r²SCAN predicts that Ga2SeTeS in #9 has an average nearest-neighbor distance around Te (CN = 3) of 2.636 Å and an average nearest-neighbor distance around S (CN = 3) of 2.358 Å. r2SCAN+SOC predicts that Hf$_{2}$ZrRh$_{6}$Ga$_{3}$ intermetallic in Immm, #71 has a ΔH$_{f}$ of -0.97 eV atom⁻¹. r²SCAN predicts that LaPO$_{4}$ (lanthanum phosphate) in I4$_{1}$/a, #88 has a hole effective mass (harmonic mean over directions) of 2.605 m_e. DD-r2SCANH predicts that WSSe in P-6m2, #187 (applied [1-100]–[0001] shear of +1.2%) has a calculated E$_{gap}$ of 1.42 eV. When WSSe (P3m1) is measured, the optical gap is 1.84 eV (film, 1 layer, photoluminescence band centre). HSE12s predicts that 2H-gold has an electronic density of states near the Fermi level (within about 0.2 eV) of 0.257 states/eV per atom and a Fermi velocity averaged over the Fermi surface of 14.62 10⁵ m/s. mBEEF gives niobium nickel silicide (NbNiSi) in P-62m, #189 an electronic density of states near the Fermi level (within about 0.2 eV) of 0.709 states/eV per atom. HISS predicts that Zn$_{2}$Pb$_{3}$S$_{3}$Se$_{2}$ in R-3m, #166 has an electron effective mass m* of 0.22 m_e. HSE12s gives scandium manganese germanide (ScMnGe) in P-62m, #189 an electronic density of states near the Fermi level (within about 0.4 eV) of 0.348 states/eV per atom, a spin polarisation near the Fermi level of -76.14 % and a maximum atom-resolved spin moment of 4.375 μB. r²SCAN predicts that Ca$_{3}$Zn$_{3}$S$_{4}$Te$_{2}$ in P3m1, #156 has a ΔH$_{f}$ of -1.19 eV atom⁻¹. MVS gives Y2Ge2O7 in C2/m a calculated E$_{gap}$ of 5.20 eV. BEEF-vdW predicts that Pd$_{2}$CdCu$_{3}$ intermetallic in P4/mmm, #123 has a volume per atom of 15.0 Å³/atom. LDA+SOC predicts that AgSn$_{2}$ intermetallic in R-3m, #166 has an electronic density of states near the Fermi level (within about 0.2 eV) of 0.458 states/eV per atom. r²SCAN predicts that MnP-type tungsten phosphide in Pnma, #62 (+4.5% isotropic strain within the (001) plane) has a longest W–neighbour distance in the first coordination sphere of 2.574 Å and an ε$_{zz}$ (z normal to the (001) plane) of -3.428 %. r²SCAN predicts that Ni$_{2}$RhAl intermetallic in P4/mmm, #123 (keeping the Pt$_{2}$RhAl lattice) has a magnetic moment per atom of 0.39 μB/atom. HSE gives strontium cadmium antimonide (Sr$_{2}$CdSb$_{2}$) in Cmc2$_{1}$, #36 (uniaxial [001] strain of +0.5%) a volume per atom of 34.2 Å³/atom. GGA-PBEsol gives InNbCu$_{4}$ intermetallic in F-43m, #216 (remark: without LO-TO splitting) a highest optical phonon frequency at Γ of 330 cm⁻¹. HSE06+D3(BJ) gives ZrHf$_{2}$Se$_{4}$Te$_{2}$ in P3m1, #156 a ΔH$_{f}$ of -1.35 eV atom⁻¹. GGA-PBEsol gives potassium tin niobium oxide (K$_{2}$SnNbO$_{6}$) in Fm-3m, #225 an electronic density of states near the Fermi level (within about 0.2 eV) of 0.504 states/eV per atom, a VRH shear modulus G of 88.71 GPa, an isotropic Young's modulus in the Voigt–Reuss–Hill (VRH) scheme of 223.8 GPa, a C11 of 323.7 GPa, a C12 of 72.99 GPa and a C44 of 70.17 GPa. GGA-PBEsol gives V3WGa2C2 in P3m1 a ΔH$_{f}$ of -0.47 eV atom⁻¹. r²SCAN predicts that Ga$_{3}$P$_{2}$Sb in I-4m2, #119 (+1.6% isotropic strain within the (001) plane) (remark: doubtful: the differences between the cells may be largely numerical noise or rounding) has a softest optical mode frequency at q = 0 (negative if unstable) of 64.97 cm⁻¹. GGA-PBEsol predicts that Mg$_{3}$Zn$_{3}$SiO$_{8}$ in C2/m, #12 has an electron effective mass m* of 0.30 m_e. GGA-PBEsol predicts that Ag$_{2}$CdGeTe$_{2}$Se$_{2}$ in C2, #5 (-0.75% isotropic strain within the (100) plane) has a softest optical mode frequency at q = 0 (negative if unstable) of 27.12 cm⁻¹. r²SCAN gives TiSi2 in Cmcm (on the lattice of ZrSi2) an electron-phonon coupling strength λ of 0.261 and an electronic mean free path at T = 300 K of 7.964 nm. r²SCAN gives Zr4InGa in I422 a ΔH$_{f}$ of -0.38 eV atom⁻¹.